DFT results

HSE06 predicts that Na3HoCl6 (P21/c, #14) (remark: 4f levels left out) has a calculated minimum direct energy gap of 6.81 eV. r2SCAN gives LaCd2O2(AsO4) (Cmc21, #36) a calculated minimum direct energy gap of 1.56 eV. HSE06 predicts that RaPbSe2 (Fm-3m, #225) has a calculated minimum direct energy gap of 1.76 eV. Measurements on PdCl2 (orthorhombic, Pnnm) find a density of 4 g/cm³ (291 K). HSE06+D3 predicts that PdCl2 (P2/m, #10) has a calculated minimum direct energy gap of 2.69 eV, a ρ of 3.95 g/cm3 and a formation energy with respect to competing phases of 43 meV/atom. HSE06 gives CaB2C4 (Amm2) a calculated minimum direct energy gap of 0.33 eV. HSEsol gives HgBrF (Pnma) a calculated minimum direct energy gap of 3.41 eV, a ρ of 6.69 g/cm3 and a formation energy with respect to competing phases of 8 meV/atom. r²SCAN+rVV10 predicts that K4PdP2Br2 (Cmcm, #63) has a calculated minimum direct energy gap of 1.31 eV. HSE06+D3 gives CsAgCl3 (I4/mmm) a calculated minimum direct energy gap of 0.35 eV and a ρ of 4.16 g/cm3. HSE06 gives MoSCl (F-43m, #216) a calculated minimum direct energy gap of 1.87 eV. HSE06 gives NaCu(CN)2 (P63/mmc, #194) a calculated minimum direct energy gap of 3.67 eV. HSE06 predicts that CaSiS3 (P212121, #19) has a calculated minimum direct energy gap of 3.86 eV. HSE06 gives PtBrCl (R-3m, #166) a calculated minimum direct energy gap of 2.76 eV. In experiments on K2S (Fm-3m), the density is 1.74 g/cm³. HSEsol gives antifluorite K2S a calculated minimum direct energy gap of 3.52 eV, a ρ of 1.86 g/cm3 and a formation energy with respect to competing phases of -180 meV/atom. r2SCAN gives RbY2SbS5 (P21/c, #14) a calculated minimum direct energy gap of 2.26 eV. HSE06 predicts that Tl2InBr3 (Amm2, #38) has a calculated minimum direct energy gap of 2.12 eV. HSE06 gives RbNaPtAs2 (Cmcm, #63) a calculated minimum direct energy gap of 1.65 eV. HSE06 gives Th3Zr2Pt5Sn5 (R3m, #160) a calculated minimum direct energy gap of 1.25 eV. When TlInS2 (monoclinic layered, C2/c) is measured, the smallest direct gap is 2.28 eV (300 K, optical measurements). HSEsol gives TlInS2 (I4/mcm) a calculated minimum direct energy gap of 1.25 eV, a ρ of 6.39 g/cm3 and a formation energy with respect to competing phases of 21 meV/atom. r²SCAN+rVV10 gives Cs2NiBr6 (P63mc, #186) (NM calculation) a calculated minimum direct energy gap of 0.71 eV. In the lab, MnV2O6 (C2/m) shows a smallest direct gap of 1.44 eV (powder, diffuse reflectance). HSE06 predicts that brannerite-type MnV2O6 (C2/m) has a calculated minimum direct energy gap of 2.11 eV. HSE06 predicts that RbReCl4 (Cmcm, #63) has a calculated minimum direct energy gap of 1.67 eV and a bandgap calculated with spin–orbit coupling (SOC) of 1.63 eV. r²SCAN+U gives Li5Mn4O10 (C2, #5) a calculated minimum direct energy gap of 1.32 eV. r2SCAN gives FeBO3 (P6322, #182) a calculated minimum direct energy gap of 2.00 eV. r2SCAN predicts that AgMg(SO4)2 (C2/m, #12) has a calculated minimum direct energy gap of 0.56 eV.